Calculated properties

compound; symmetry; case; experimental value; functional; calculated electronic band gap [eV]
GaAlTeS; P3m1; -1.6% biaxial strain in the (0001) plane; -; r2SCAN+rVV10; 0.91
Ti2Pt2GeSi; #160; -2.25% [0001] uniaxial strain, lateral dimensions fixed; -; DD-RSH-CAM; 1.36
TaPt2SSe5; #156; +1.6% isotropic strain within the (0001) plane; -; HSE06+D3(BJ); 0.00
CdIn2S4; #121; -; CdIn2S4 (Fd-3m): band gap = 2.21 eV (300 K, indirect, reflectivity); DFT (PBEsol); 1.27
Cd5ZnSeS3Te2; Cm; -; -; hybrid DFT (HSE06); 1.35
ordered Na2Se0.5S0.5; #59; (2+2) SL; -; hybrid DFT (HSE06); 3.16
H5NCl2; #44; under an applied pressure of 2 GPa; -; DFT (LDA); 5.82
ordered AlP0.625Sb0.375; #6; +0.75% isotropic strain within the (010) plane; -; hybrid DFT (HSE06); 1.03
AgCuSn; #38; -; -; hybrid DFT (HSE06); 0.00
NiZrO3; R-3; -; -; M06-SX; 5.56
Sc2InAlN4; #99; (001)-plane biaxial strain: +2.25%, cell clamped out of plane; -; TPSSh; 1.10
Na2YScSe4; #10; -; -; r2SCAN+D3(BJ); 1.88
GaAl2N3; #119; +2.4% [100] uniaxial strain, lateral dimensions fixed; GaAl2N3 (alloy, P63mc): band gap = 4.87 eV (film, optical transmittance and reflectance); GLLB-SC; 4.73
YSH; #194; -2% isotropic strain within the (11-20) plane; -; SCAN0; 3.77
Pd2P; #225; -; -; TPSS; 0.00
Sb2O3; #14; -2.4% isotropic strain within the (010) plane; unstrained Sb2O3 (senarmontite, Fd-3m): band gap = 4.2 eV; evGW0@r2SCAN; 3.48
AlIn3PAsSb2; #8; -; -; DFT (r2SCAN); 0.00
Be2Zn2TeS3; #6; -; -; hybrid DFT (HSE06); 2.76
L12 TaRh3; #221; -; -; hybrid DFT (HSE06); 0.00
InHBr; #71; -; -; hybrid DFT (HSE06); 2.02
MgIrGa; #107; (001)-plane biaxial strain: +2%, cell clamped out of plane; -; rSCAN; 0.00
SiO2; #122; -; SiO2 (amorphous, fused silica): band gap = 9.0 eV (298 K); hybrid DFT (HSE06); 7.72
Cd2Pb2SeTe3; #156; -; -; hybrid DFT (HSE06); 1.83
InAl3SbAs3; P3m1; -; -; DFT (r2SCAN); 0.93
MgBiO3; R3; -; -; DD-r2SCANH; 2.54
InBi; #216; -; -; TPSS; 0.00
GaAl2SbAs2; #44; -; -; DFT (LDA); 0.98
Ag2CdGeSe2Te2; #5; +1% [010] uniaxial strain, lateral dimensions fixed; -; M06-SX; 0.83
Cd2ZnSeTe2; I-4m2; +1.2% shear strain between [001] and [100]; -; DFT (LDA); 0.52
CoMgSb; #216; -; -; HISS; 0.00
B6NP5; P3m1; -; -; DFT (PBEsol); 0.81
chalcopyrite MgSiP2; -; uniaxial [110] strain of -1%; unstrained MgSiP2 (chalcopyrite, I-42d): band gap = 2.34 eV (UV-vis-NIR transmittance); TASK; 2.20